{"formula": "CuLi2NaSe4Ti", "sg": "P-42m, No. 111", "case": "(001)-plane biaxial strain: -3%, cell clamped out of plane", "xc": "DFT (PBE)", "theoretical min. direct gap [eV]": 1.874}
{"formula": "cubic perovskite cesium tin bromide", "xc": "HSE06 hybrid DFT", "theoretical min. direct gap [eV]": 0.935}
{"formula": "rhombohedral lithium niobate", "sg": "R3c, No. 161", "xc": "GW (G0W0@PBEsol)", "theoretical min. direct gap [eV]": 5.255, "measured": "smallest direct gap 3.8 eV (single crystal, optical absorption)"}
{"formula": "lanthanum scandate", "sg": "P3m1, No. 156", "xc": "LAK", "theoretical min. direct gap [eV]": 4.203, "measured": "LaScO3 (Pnma): band gap 6.0 eV (onset of optical conductivity)"}